First-principles data

1. wurtzite GaP [P63mc]: r2SCAN+D4 calculated energy band gap 1.77 eV [experiment: GaP (P63mc): band gap = 2.19 eV (nanostructure, film, 10 K, photoluminescence excitation)]
2. tetragonal AlLaO<sub>3</sub> [I4/mcm]: RPBE calculated energy band gap 3.64 eV [experiment: AlLaO3 (R-3c): band gap = 5.6 eV (single crystal, optical measurement)]
3. trigonal MoSSe [P3m1], biaxially strained by -0.5% in the (0001) plane: LDA calculated energy band gap 0.49 eV [experiment: MoSSe (P3m1): optical gap = 1.78 eV (film, 1 layer, 0 K, photoluminescence of the neutral exciton)]
4. tetragonal Ba<sub>2</sub>O<sub>6</sub>SnZr [P4/mmm]: r2SCAN calculated energy band gap 2.65 eV [experiment: BaZr0.5Sn0.5O3 (alloy, Pm-3m): band gap = 4.2 eV (UV-vis diffuse reflectance at room temperature)]
5. orthorhombic MnSi<sub>2</sub>Ti [Pmn2<sub>1</sub>]: LDA calculated energy band gap 0.00 eV
6. Ga2AlN3 [Imm2], +1% uniaxial strain along [010]: r2SCAN+rVV10+SOC calculated energy band gap 2.91 eV [experiment: Ga2AlN3 (alloy, P63mc): band gap = 4.09 eV (film, photoluminescence peak)]
7. Pb2Hf2N3F3 [Pmmm], at 16 GPa: LDA calculated energy band gap 0.00 eV
8. monoclinic As<sub>2</sub>Ga<sub>6</sub>P<sub>3</sub>Sb [Cm], biaxially strained by +1% in the (010) plane: PBE0@PBE calculated energy band gap 1.54 eV
9. rhombohedral ordered In<sub>0.5</sub>Al<sub>0.5</sub>P<sub>0.5</sub>Sb<sub>0.375</sub>As<sub>0.125</sub> [R3m]: HSE06@PBE calculated energy band gap 0.79 eV
10. Mg2ZnO3 [P-3m1], +2% biaxial strain in the (0001) plane: PBEsol+U calculated energy band gap 3.40 eV
11. cubic AgAs<sub>3</sub> [Pm-3m]: PBEsol calculated energy band gap 0.00 eV
12. tetragonal Au<sub>3</sub>Co<sub>2</sub>Fe<sub>2</sub> [I4mm], constrained to the Fe<sub>2</sub>Co<sub>2</sub>Ni<sub>3</sub> lattice: LDA calculated energy band gap 0.00 eV
13. trigonal ordered Mg<sub>0.125</sub>Zn<sub>0.875</sub>S [P3m1], +3% (0001) biaxial strain, out-of-plane dimension fixed: HSE06@PBE calculated energy band gap 2.99 eV
14. HfZrWC [P-6m2], -2% uniaxial strain along [0001]: r2SCAN calculated energy band gap 0.00 eV
15. hexagonal Cl<sub>3</sub>Rb<sub>5</sub>Se [P-62m], constrained to the K<sub>5</sub>SeCl<sub>3</sub> lattice: LDA calculated energy band gap 0.53 eV
16. tetragonal Bi<sub>2</sub>O<sub>2</sub>S [I4/mmm]: PBE calculated energy band gap 0.85 eV
17. tetragonal AsFeNa [P4/nmm]: WC (remark: doubtful) calculated energy band gap 0.00 eV
18. rhombohedral ordered LiTa<sub>0.5</sub>Nb<sub>0.5</sub>O<sub>3</sub> [R3]: HSE06@PBE calculated energy band gap 5.46 eV
19. orthorhombic O<sub>2</sub>V [Pmc2<sub>1</sub>], +4.5% (001) biaxial strain, out-of-plane dimension fixed: revTPSS (remark: not the ground state) calculated energy band gap 0.35 eV [experiment: unstrained O2V (monoclinic): band gap = 0.6 eV (semiconducting phase, approximate value)]
20. CaBe2As2 [P-3m1], +2% uniaxial strain along [0001], other dimensions held: HSE06@PBE calculated energy band gap 1.42 eV
21. vacancy-ordered double perovskite Cs<sub>2</sub>I<sub>6</sub>Sn, biaxially strained by +1.5% in the (001) plane: LDA calculated energy band gap 0.00 eV
22. trigonal Ga<sub>2</sub>NP [P-3m1], pressurized to 4.5 GPa: rev-vdW-DF2 calculated energy band gap 0.00 eV
23. tetragonal Ca<sub>2</sub>FeMnSi<sub>2</sub> [P-4m2]: PBE calculated energy band gap 0.00 eV
24. monoclinic AuInO<sub>6</sub>P<sub>2</sub> [C2], constrained to the InAgP<sub>2</sub>O<sub>6</sub> lattice: PBE0@PBE calculated energy band gap 2.43 eV